Calculated properties

HSE06 gives Ba4Y2ScAlSe10 in Cm, no. 8 a theoretical band gap of 2.39 eV.

GFN1-xTB (tight binding) gives anatase TiO2 in I41/amd, no. 141 (-1.5% biaxial strain parallel to (001)) a ΔE vs. the undeformed cell of 3.155 meV per atom and a mean in-plane stress σ_∥ (positive = tensile) of -3.283 GPa.

PBEsol predicts that NbMoAl10 in R-3 (-2% uniaxial strain along [0001]) has an average DOS within approximately ±0.4 eV of the Fermi level of 0.209 states/eV per atom, a ΔE vs. the undeformed cell of 4.994 meV per atom and a σ (uniaxial, tension positive) of -5.128 GPa.

PBEsol+D3 predicts that nevskite (BiSe) has a volume per atom of 28.7 Å³/atom. In experiments on BiSe (Fm-3m), the volume is 26.87 Å³/atom (diffraction).

MS2 gives a sheet of InGaSSe (+1% biaxial strain in its plane) a valence band maximum below the vacuum level of 6.12 eV.

PBEsol predicts that Hf2W2N5 in C2/m, no. 12 has an average DOS within approximately ±0.2 eV of the Fermi level of 0.206 states/eV per atom.

r2SCAN gives Li2ThN2 in P-3 (remark: without LO-TO splitting) a highest Γ-point phonon frequency of 574 cm-1.

RPBE gives InAuPdBi in F-43m, no. 216 (remark: doubtful: it includes the strain energy of another functional's geometry) an E_f of 0.09 eV per atom.

PET-OMat-S (machine-learned potential) predicts that InGaAl2P4 in P1 has an energy difference ΔE with respect to the Pm arrangement having 62% dissimilar-atom pairs of 0.729 meV per atom.

PBE predicts that CoNi3Si8 in P4/mmm, no. 123 (-1% biaxial strain parallel to (001)) has a volume per atom of 13.1 Å³/atom.

MACE-MPA-0 (machine-learned potential) predicts that Ga3P2As in Cm, no. 8 (Cm ordering) has an E_f of -0.41 eV per atom.

LDA gives TaSiCSn in P3m1, no. 156 an average DOS within approximately ±0.2 eV of the Fermi level of 0.723 states/eV per atom.